HfIn₅Ir [P4/mmm]
functional: r2SCAN+rVV10
volume per atom: 21.4 Å3/atom

As₂Ga₃Sb [I4̄m2]
functional: PET-OMAD-S (machine-learned potential)
volume per atom: 24.6 Å3/atom

AlIn₂N₃ [P3m1], +1% [0001] uniaxial strain
functional: DFT-PBEsol
volume per atom: 13.8 Å3/atom

Mo₃S₂Se₂Te₂ [Cm], under 1.5 GPa pressure
functional: rVV10
volume per atom: 21.3 Å3/atom

Cd₂Cs₄Mg₂PSb₃ [Fmm2], under 1.5 GPa pressure
functional: MACE-MPA-0 (machine-learned potential)
volume per atom: 33.8 Å3/atom

Cu₂Ni₇ [P3̄1m], under 12 GPa pressure
functional: MEAM (force field)
volume per atom: 10.5 Å3/atom

AlAuPt₂ [P4/mmm]
functional: MS1
volume per atom: 14.9 Å3/atom

As₆MoNb₃ [Cm], under 6 GPa pressure
functional: DFT-PBEsol
volume per atom: 17.2 Å3/atom

infinite-layer LaNiO₂, under 5 GPa pressure
functional: DFT-PBEsol
remark: doubtful
volume per atom: 12.3 Å3/atom

FOSc [R3̄m]
functional: DFT-HSE06
volume per atom: 10.8 Å3/atom
expt.: FOSc (P21/c): volume = 11.46 Å³/atom (diffraction)

PbMg2ZnTe4 [Pmm2]
functional: DFT-HSE06
volume per atom: 35.4 Å3/atom

WCo2Zn [P4/mmm]
functional: WC
volume per atom: 12.1 Å3/atom

Ba3Sr2CdO6 [C2]
functional: DFT-r2SCAN
volume per atom: 18.7 Å3/atom

C₁₄H₁₄N₄O₄ [P1̄]
functional: rVV10
volume per atom: 9.2 Å3/atom
expt.: volume = 9.93 Å³/atom (298 K, diffraction)

Cu₄PdPtZn₆ [I4/mmm]
functional: r2SCAN+rVV10
volume per atom: 12.8 Å3/atom

AuGeInS₄ [I4̄]
functional: DFT-HSE06
volume per atom: 24.4 Å3/atom

α-O₃SiSr [C2/c], +2.4% [010] uniaxial strain
functional: rigid-ion Morse (force field)
volume per atom: 15.5 Å3/atom
expt.: unstrained O3SiSr (C2/c): volume = 14.92 Å³/atom (293 K, diffraction)

CdSe₄Zn₃ [I4̄2m]
functional: PET-OMat-S (machine-learned potential)
volume per atom: 25.1 Å3/atom

Hf2IrSi2 [C2/m], at 2 GPa
functional: MACE-MPA-0 (machine-learned potential)
volume per atom: 16.4 Å3/atom

CoTi [Pm3̄m], -2.4% [111] uniaxial strain
functional: MEAM (force field)
volume per atom: 12.3 Å3/atom

IrRu₂Ti₃ [I4/mmm], +1.2% (001) biaxial strain
functional: CHGNet 0.3.0 (machine-learned potential)
volume per atom: 14.9 Å3/atom

Ge₂Ni₃Ru₃Si₂ [Cm], -1% (010) biaxial strain
functional: DFT-PBEsol
volume per atom: 13.4 Å3/atom

CoLiNi₂ [P4/mmm]
functional: MS2
volume per atom: 10.9 Å3/atom

Ta2SnO6 [C2/c], at 20 GPa
functional: MACE-MPA-0 (machine-learned potential)
volume per atom: 10.9 Å3/atom
expt.: Ta2SnO6 (Cc) at ambient pressure: volume = 12.85 Å³/atom (diffraction)

Ag₃AsO₄ [R3c], -0.5% [112̄0] uniaxial strain
functional: MACE-MPA-0 (machine-learned potential)
volume per atom: 15.5 Å3/atom
expt.: unstrained Ag3AsO4 (P-43n): volume = 14.31 Å³/atom (diffraction)

C₅H₅NO₃S [P2₁/c], under 1.5 GPa pressure
functional: rVV10
volume per atom: 9.1 Å3/atom
expt.: C5H5NO3S (P21/c) at ambient pressure: volume = 10.26 Å³/atom (298 K, diffraction)

O₈Si₃Sn [C2], +1.5% (001) biaxial strain
functional: DFT-r2SCAN
volume per atom: 15.6 Å3/atom

Ca₃CuRh [P2₁/m], +0.8% (100) biaxial strain
functional: DFT-PBEsol
volume per atom: 23.9 Å3/atom

Cu₃Ti₃W [R3m]
functional: EAM (force field)
volume per atom: 15.6 Å3/atom

SeZn [P4₂/mnm], -1.5% (100) biaxial strain
functional: DFT-r2SCAN
volume per atom: 23.6 Å3/atom
expt.: unstrained SeZn (F-43m): volume = 22.76 Å³/atom (diffraction)

CrMg₅Ni₂O₈ [P4/mmm]
functional: DFT-r2SCAN
volume per atom: 9.3 Å3/atom

BaClI [C2/m]
functional: vdW-DF2
volume per atom: 44.7 Å3/atom